We ran PBE+D3(BJ) on 1T-titanium diselenide (P3̄m1) and found that its softest optical mode frequency at q = 0 (negative if unstable) is 140.6 cm⁻¹.
We ran PBE on CuAu-I ordered InGaAs₂ (-0.75% biaxial strain in the (001) plane) and found that its softest optical mode frequency at q = 0 (negative if unstable) is 58.00 cm⁻¹.
When Se (P3121) (+1% uniaxial strain along [0001]) is calculated with PBE+D3(BJ), the softest optical mode frequency at q = 0 (negative if unstable) is 126.5 cm⁻¹.
We ran PET-OMAD-S (machine-learned potential) on Al₂NP (R3m) and found that its softest optical mode frequency at q = 0 (negative if unstable) is 164.2 cm⁻¹.
We ran PBEsol on Ca₂AsCl (P3m1) (+3% biaxial strain in the (0001) plane, other dimensions held) and found that its softest optical mode frequency at q = 0 (negative if unstable) is 79.23 cm⁻¹ and its ε∞ (isotropic average) is 5.047.
We ran PET-OMat-S (machine-learned potential) on the hafnium zirconium niobium nitride HfZrNbN₃ (Imm2) and found that its softest optical mode frequency at q = 0 (negative if unstable) is 103.0 cm⁻¹.
We ran PET-OMAD-S (machine-learned potential) on the indium lithium oxide InLiO (P4/mmm) (+4.5% biaxial strain in the (110) plane, other dimensions held) and found that its softest optical mode frequency at q = 0 (negative if unstable) is 117.2 cm⁻¹.
We ran PBE+D3(BJ) on hexagonal gallium(II) sulfide (-0.75% uniaxial strain along [1-100]) and found that its softest optical mode frequency at q = 0 (negative if unstable) is 20.63 cm⁻¹, its ε∞ (isotropic average) is 6.502 and its long-wavelength index of refraction (isotropic average) is 2.550. As measured, GaS (P63/mmc) has an electronic permittivity of 7.2 (in the basal plane, at 295 K, by far-infrared transmission, on a single crystal). As measured, unstrained GaS (P63/mmc) has a refractive index of 2.715 (at 633 nm).
When the zirconium niobium molybdenum carbide ZrNb₃Mo₂C₃ (P3m1) is calculated with PET-OMat-S (machine-learned potential), the softest optical mode frequency at q = 0 (negative if unstable) is 45.94 cm⁻¹.
We ran PET-OMat-S (machine-learned potential) on intermetallic Ru₃Co₂Ni (Cmmm) and found that its softest optical mode frequency at q = 0 (negative if unstable) is 131.9 cm⁻¹.
When a sheet of HfTe3 is calculated with WC (remark: doubtful: the k-mesh, or the interpolation on it, may be too coarse), the softest optical mode frequency at q = 0 (negative if unstable) is -82.12 cm⁻¹.
When double perovskite cesium sodium indium chloride is calculated with PBEsol, the softest optical mode frequency at q = 0 (negative if unstable) is 21.02 cm⁻¹, the ε∞ (isotropic average) is 2.972, the long-wavelength index of refraction (isotropic average) is 1.724 and the birefringence (ne − no) is 0.000.
We ran SevenNet-0 (machine-learned potential) on GeScSbSe₂Te₂ (I4̄m2) and found that its softest optical mode frequency at q = 0 (negative if unstable) is -71.70 cm⁻¹.
We ran PET-OMAD-S (machine-learned potential) on the hafnium niobium nitride HfNb₃N₄ (P6̄m2) and found that its softest optical mode frequency at q = 0 (negative if unstable) is 100.2 cm⁻¹.
When the calcium zirconium titanium oxide Ca₂ZrTiO₆ (P4mm) is calculated with rigid-ion Morse (force field) (remark: doubtful: it relaxed to a cell whose proportions differ from the given one's by over 8%), the softest optical mode frequency at q = 0 (negative if unstable) is -36.30 cm⁻¹.
When CsBa₂AsCl₂ (P6̄m2) (+1.5% uniaxial strain along [11-20]) is calculated with PBE, the softest optical mode frequency at q = 0 (negative if unstable) is 22.44 cm⁻¹.
We ran PET-OMat-S (machine-learned potential) on LiInS2 (R3m) and found that its softest optical mode frequency at q = 0 (negative if unstable) is 60.95 cm⁻¹.
We ran PBE+D3(BJ) on InGa3TeSe3 (P3m1) and found that its softest optical mode frequency at q = 0 (negative if unstable) is 19.65 cm⁻¹.
We ran PET-OMAD-S (machine-learned potential) on the lanthanum silver oxide LaAgO₂ (R3̄m) and found that its softest optical mode frequency at q = 0 (negative if unstable) is 82.83 cm⁻¹.
When Pb2GeSiO8 (C2/m) is calculated with SevenNet-l3i5 (machine-learned potential), the softest optical mode frequency at q = 0 (negative if unstable) is 63.02 cm⁻¹.
We ran PBE+D3 on BAlAsSb (R3m) and found that its softest optical mode frequency at q = 0 (negative if unstable) is 78.91 cm⁻¹.
When the hafnium zirconium titanium nitride HfZrTi₂N₄ (Pmm2) is calculated with MACE-MPA-0 (machine-learned potential), the softest optical mode frequency at q = 0 (negative if unstable) is 124.5 cm⁻¹.
When the strontium calcium oxide SrCaO₂ (P6̄m2) is calculated with MACE-MPA-0 (machine-learned potential), the softest optical mode frequency at q = 0 (negative if unstable) is 133.7 cm⁻¹.
We ran r²SCAN+rVV10 on BN (boron nitride) (P6̄m2) and found that its softest optical mode frequency at q = 0 (negative if unstable) is 47.18 cm⁻¹.